DFT results

Crystal & Space group & Case & experiment & Functional & Volume [Å³ per atom] \\
\hline
SnZn$_{6}$O$_{7}$ & No. 44 & - & - & MACE-MPA-0 (machine-learned potential) & 13.3 \\
NbTaSi2 & Amm2 & - & - & PBE & 16.1 \\
ScPb$_{2}$NbO$_{6}$ & No. 38 & - & - & vdW-DF & 14.9 \\
TiTa2C3 & P-3m1 & - & - & r2SCAN & 10.8 \\
BiAlO$_{3}$ & No. 160 & - & - & PBE & 11.6 \\
Lu$_{2}$YSc$_{3}$O$_{9}$ & No. 156 & -1.5% biaxial strain in the (0001) plane & - & PBEsol & 11.7 \\
Pt2PdNiSi4 & Pm & +2.4% biaxial strain in the (100) plane & - & PBE & 15.0 \\
Al2SeS & P-6m2 & -2.4% biaxial strain in the (0001) plane & - & PBE+D3(BJ) & 22.1 \\
half-Heusler MgAuSn & F-43m & - & volume 21.95 Å³/atom (diffraction) & PBEsol & 22.0 \\
Sc$_{2}$O$_{3}$ & No. 33 & - & Sc2O3 (Ia-3): volume 11.96 Å³/atom (diffraction) & PBEsol & 12.1 \\
CaSn$_{2}$CdO$_{4}$ & No. 6 & at 3 GPa & - & MACE-MPA-0 (machine-learned potential) & 17.7 \\
CdNiO$_{2}$ & No. 166 & - & - & CHGNet 0.3.0 (machine-learned potential) & 11.5 \\